Formula	Symmetry	Method	Result	observed
Pd3Bi	I4/mmm, tetragonal	PET-OMat-S (machine-learned potential)	elastic stiffness constant C44 31.29 GPa; Poisson's ratio (Voigt–Reuss–Hill average) 0.406; polycrystalline longitudinal sound velocity 3.526 km/s; polycrystalline transverse sound velocity 1.403 km/s; Debye temperature from elastic constants 181.2 K	-
MnAu2Sn	Fm-3m, cubic	HSE06	calculated band gap 0.00 eV	-
theta-Al2Cu	I4/mcm	r²SCAN	cell volume per atom 14.4 Å3/atom	volume 14.96 Å³/atom (diffraction)
Cr2RhCu	P4/mmm	HSE12	calculated band gap 0.00 eV	-